## KTaN₂ [No. 122]
PET-MAD-S 1.6 (machine-learned potential) results
VRH shear modulus G: 21.74 GPa
polycrystalline Young's modulus (Hill): 57.41 GPa
c11: 105.7 GPa
c12: 26.21 GPa
c13: 38.53 GPa
c33: 67.35 GPa

## Ga₇NP₆ [No. 160]
PET-OMat-S (machine-learned potential) results
VRH shear modulus G: 47.55 GPa
polycrystalline Young's modulus (Hill): 119.0 GPa
c11: 146.1 GPa
c12: 51.58 GPa
c13: 37.60 GPa
c33: 174.2 GPa

## BeZnGeSiAs4 [I-4]
SevenNet-0 (machine-learned potential) results
VRH shear modulus G: 20.94 GPa
polycrystalline Young's modulus (Hill): 56.60 GPa
c11: 83.35 GPa
c12: 54.69 GPa
c13: 52.11 GPa
c33: 86.69 GPa

## TlAlCl2F4 [C2/m]
PBEsol results
VRH shear modulus G: 21.62 GPa
polycrystalline Young's modulus (Hill): 50.13 GPa
Poisson's ratio (Hill): 0.159
speed of sound (longitudinal, polycrystalline): 3.322 km s⁻¹
speed of sound (shear waves, polycrystal): 2.115 km s⁻¹

## SnSi₆C [No. 111]
BLYP results
VRH shear modulus G: 55.48 GPa
polycrystalline Young's modulus (Hill): 134.3 GPa
c11: 138.3 GPa
c12: 50.44 GPa
c13: 46.84 GPa
c33: 131.5 GPa

## NaLi2F3 [Immm]
AM05 results
VRH shear modulus G: 25.65 GPa
polycrystalline Young's modulus (Hill): 66.45 GPa
Poisson's ratio (Hill): 0.295
speed of sound (longitudinal, polycrystalline): 5.904 km s⁻¹
speed of sound (shear waves, polycrystal): 3.183 km s⁻¹

## WMoSiN [Pmm2]
PET-MAD-S 1.6 (machine-learned potential) results
VRH shear modulus G: 116.6 GPa
polycrystalline Young's modulus (Hill): 302.6 GPa
Poisson's ratio (Hill): 0.298
speed of sound (longitudinal, polycrystalline): 6.222 km s⁻¹
speed of sound (shear waves, polycrystal): 3.337 km s⁻¹
Debye temperature from elastic constants: 474.7 K

## SrTe₂ [No. 140]
PBEsol results
VRH shear modulus G: 20.68 GPa
polycrystalline Young's modulus (Hill): 52.26 GPa
c11: 60.65 GPa
c12: 39.86 GPa
c13: 20.90 GPa
c33: 52.80 GPa

## Al2SSe2 [I41md]
MACE-MPA-0 (machine-learned potential) results
VRH shear modulus G: 8.60 GPa
polycrystalline Young's modulus (Hill): 23.24 GPa
c11: 68.57 GPa
c12: 15.16 GPa
c13: 8.28 GPa
c33: 42.57 GPa

## CaRhN [No. 131]
PET-OMAD-S (machine-learned potential) results
VRH shear modulus G: 48.25 GPa
polycrystalline Young's modulus (Hill): 124.5 GPa
c11: 355.4 GPa
c12: 71.81 GPa
c13: 71.32 GPa
c33: 64.17 GPa

## Cd6TeSe5 [P31m]
PET-MAD-S 1.6 (machine-learned potential) results
VRH shear modulus G: 13.90 GPa
polycrystalline Young's modulus (Hill): 37.83 GPa
highest Γ-point phonon frequency of the simulation cell: 184.5 cm^-1
mixing enthalpy with respect to P63mc CdSe and P63mc CdTe: 5.857 meV atom⁻¹
Poisson's ratio (Hill): 0.361
speed of sound (longitudinal, polycrystalline): 3.395 km s⁻¹

## CuHg₂BSe₂S₂ [No. 31]
SevenNet-l3i5 (machine-learned potential) results
VRH shear modulus G: 18.91 GPa
polycrystalline Young's modulus (Hill): 51.31 GPa
Poisson's ratio (Hill): 0.356
speed of sound (longitudinal, polycrystalline): 3.577 km s⁻¹
speed of sound (shear waves, polycrystal): 1.689 km s⁻¹
Debye temperature from elastic constants: 202.4 K

## Nb2Re3 [C2/m]
PET-OMat-S (machine-learned potential) results
VRH shear modulus G: 115.4 GPa
polycrystalline Young's modulus (Hill): 302.9 GPa
Poisson's ratio (Hill): 0.313
speed of sound (longitudinal, polycrystalline): 5.270 km s⁻¹
speed of sound (shear waves, polycrystal): 2.750 km s⁻¹
Debye temperature from elastic constants: 362.0 K

## In₄AuAs₅ [No. 44]
MACE-MPA-0 (machine-learned potential) results
VRH shear modulus G: 19.40 GPa
polycrystalline Young's modulus (Hill): 51.94 GPa
highest Γ-point phonon frequency of the simulation cell: 211.2 cm^-1
Poisson's ratio (Hill): 0.338
speed of sound (longitudinal, polycrystalline): 3.662 km s⁻¹
speed of sound (shear waves, polycrystal): 1.810 km s⁻¹

## BaBeAsH [No. 156]
PBEsol results
VRH shear modulus G: 44.81 GPa
polycrystalline Young's modulus (Hill): 107.3 GPa
c11: 126.3 GPa
c12: 23.96 GPa
c13: 33.72 GPa

## AuCuAl [No. 40]
EAM (force field) results
VRH shear modulus G: 29.48 GPa
polycrystalline Young's modulus (Hill): 81.16 GPa
Poisson's ratio (Hill): 0.377
speed of sound (longitudinal, polycrystalline): 3.799 km s⁻¹
speed of sound (shear waves, polycrystal): 1.689 km s⁻¹
Debye temperature from elastic constants: 228.1 K

## NaAlGeO4 [I-4]
PBEsol results
VRH shear modulus G: 27.16 GPa
polycrystalline Young's modulus (Hill): 69.04 GPa
c11: 92.98 GPa
c12: 26.94 GPa
c13: 39.06 GPa

## CdSnPAs [No. 9]
SevenNet-0 (machine-learned potential) results
VRH shear modulus G: 14.84 GPa
polycrystalline Young's modulus (Hill): 40.49 GPa
highest Γ-point phonon frequency of the simulation cell: 303.1 cm^-1
Poisson's ratio (Hill): 0.364
speed of sound (longitudinal, polycrystalline): 3.698 km s⁻¹
speed of sound (shear waves, polycrystal): 1.710 km s⁻¹

## rock-salt barium monoxide [No. 225]
r2SCAN results
VRH shear modulus G: 37.30 GPa
polycrystalline Young's modulus (Hill): 96.18 GPa
c11: 132.1 GPa
c12: 48.01 GPa
c44: 34.44 GPa
Poisson's ratio (Hill): 0.289
experimental value: shear modulus = 36.7 GPa (rock salt, 280 K, adiabatic, Hill average of single-crystal constants, ultrasonic pulse), C11 = 126.1 GPa (experimental value quoted from Madelung's handbook), C12 = 48.1 GPa (single crystal, 293 K, ultrasonic), C44 = 34.4 GPa (rocksalt), Poisson's ratio = 0.282 (rock salt, 280 K, adiabatic, Hill average of single-crystal constants, ultrasonic pulse)

## Ga₅AlSb₄As₂ [No. 156]
MACE-MPA-0 (machine-learned potential) results
VRH shear modulus G: 15.91 GPa
polycrystalline Young's modulus (Hill): 42.42 GPa
c11: 72.64 GPa
c12: 28.71 GPa
c13: 26.41 GPa
c33: 72.88 GPa

## HgBe5S3Se3 [P3m1]
PET-OMat-S+D3(BJ) (machine-learned potential) results
VRH shear modulus G: 45.92 GPa
polycrystalline Young's modulus (Hill): 115.5 GPa
c11: 139.5 GPa
c12: 43.28 GPa
c13: 42.25 GPa
c33: 182.9 GPa

## NiInGe [No. 216]
PET-OMat-S (machine-learned potential) results
VRH shear modulus G: 26.07 GPa
polycrystalline Young's modulus (Hill): 71.72 GPa
c11: 136.0 GPa
c12: 76.10 GPa
c44: 23.76 GPa
Poisson's ratio (Hill): 0.376

## Sc₂Se₂Te [No. 71]
LDA results
VRH shear modulus G: 34.07 GPa
polycrystalline Young's modulus (Hill): 83.62 GPa
Poisson's ratio (Hill): 0.227
speed of sound (longitudinal, polycrystalline): 4.400 km s⁻¹
speed of sound (shear waves, polycrystal): 2.614 km s⁻¹

## VMo2Mn [F-43m]
HSE06 results
VRH shear modulus G: 140.6 GPa
polycrystalline Young's modulus (Hill): 358.2 GPa
c11: 523.2 GPa
c12: 135.2 GPa
c44: 113.0 GPa
Poisson's ratio (Hill): 0.274